Simulation summary

| crystal | symmetry | functional | remark | highest-frequency Γ mode without LO–TO splitting [cm⁻¹] | measured |
|---|---|---|---|---|---|
| MgSiO3 | C2/m | MACE-MPA-0 (machine-learned potential) | without LO-TO splitting | 995 | MgSiO3 (R-3): highest zone-centre phonon = 802 cm⁻¹ (powder, 293 K, Raman spectroscopy) |
| orthorhombic CoAl6 | #71 | MEAM (force field) | without LO-TO splitting | 384 | - |
| monoclinic RuPtGeSi | #4 | PET-OMat-S (machine-learned potential) | without LO-TO splitting | 325 | - |
| monoclinic ordered Ta0.5Nb0.5Al3 | #12 | DFT (PBE) | without LO-TO splitting | 363 | - |
| trigonal Ti2VCN2 | #156 | DFT (PBEsol) | without LO-TO splitting | 680 | - |
| orthorhombic PtNiCu2 | #25 | EAM (force field) | without LO-TO splitting | 280 | - |
| monoclinic ordered AlP0.4As0.6 | #8 | PET-OMAD-S (machine-learned potential) | without LO-TO splitting | 420 | - |
| β-Sn3N4 | - | PET-OMat-S (machine-learned potential) | without LO-TO splitting | 734 | - |
| trigonal InAl2P2As | #156 | DFT (PBEsol) | without LO-TO splitting | 435 | - |
| trigonal Sn3STe2 | #164 | DFT (PBEsol) | without LO-TO splitting | 179 | - |
| monoclinic ordered InSbSe0.5Te2.5 | #8 | PET-OMat-S (machine-learned potential) | without LO-TO splitting | 179 | - |
| HfTiSi4 | Amm2 | MACE-MPA-0 (machine-learned potential) | without LO-TO splitting | 408 | - |
| monoclinic GeSn2N4 | #11 | DFT (PBEsol) | without LO-TO splitting | 832 | - |
| orthorhombic Ti3CN2 | #71 | PET-OMAD-S (machine-learned potential) | without LO-TO splitting | 687 | - |
| orthorhombic ordered NiGe0.5Si0.5 | #31 | DFT (PBE) | without LO-TO splitting | 379 | - |
| Ge3C | R3m | DFT (PBEsol) | without LO-TO splitting | 624 | - |
| Ti2HfCN2 | P-3m1 | DFT (LDA) | without LO-TO splitting | 641 | - |
| rhombohedral NiZnSe2 | #166 | MACE-MPA-0 (machine-learned potential) | without LO-TO splitting | 161 | - |
| rhombohedral ordered CsCl0.5Br0.5 | #166 | DFT (PBE) | without LO-TO splitting | 107 | - |
| trigonal Al4N3P | #156 | PET-MAD-S 1.6 (machine-learned potential) | without LO-TO splitting | 774 | - |
| triclinic ReSb4 | #2 | DFT (PBEsol) | without LO-TO splitting | 219 | - |
| trigonal HgZn2Te3 | #156 | Stillinger-Weber (force field) | without LO-TO splitting | 271 | - |
| BiSbSTe2 | C2/m | MACE-MPA-0+D3(BJ) (machine-learned potential) | without LO-TO splitting | 231 | - |
| tetragonal VMoC | #119 | DFT (PBEsol) | without LO-TO splitting | 800 | - |
| tetragonal WTiO4 | #119 | MACE-MPA-0 (machine-learned potential) | doubtful: it relaxed to a cell whose proportions differ from the given one's by over 8%; without LO-TO splitting | 457 | - |
| monoclinic MgCo3O4 | #12 | PET-OMat-S (machine-learned potential) | not the ground state; without LO-TO splitting | 515 | - |
| trigonal ordered Mg0.5Zn0.5Se | #156 | PET-OMAD-S (machine-learned potential) | without LO-TO splitting | 288 | - |
| delafossite AuAlO2 | #166 | MACE-MPA-0 (machine-learned potential) | without LO-TO splitting | 601 | - |
| tetragonal ZnIn2 | #140 | DFT (PBE) | without LO-TO splitting | 145 | - |
| rhombohedral ordered In0.5Ga0.5S | #160 | PET-OMat-S+D3(BJ) (machine-learned potential) | without LO-TO splitting | 320 | - |
| monoclinic MgGeO3 | #12 | SevenNet-l3i5+D3(BJ) (machine-learned potential) | without LO-TO splitting | 811 | MgGeO3 (R-3): highest zone-centre phonon = 719 cm⁻¹ (powder, 293 K, Raman spectroscopy) |
| hexagonal HfWN2 | #187 | DFT (LDA) | without LO-TO splitting | 602 | - |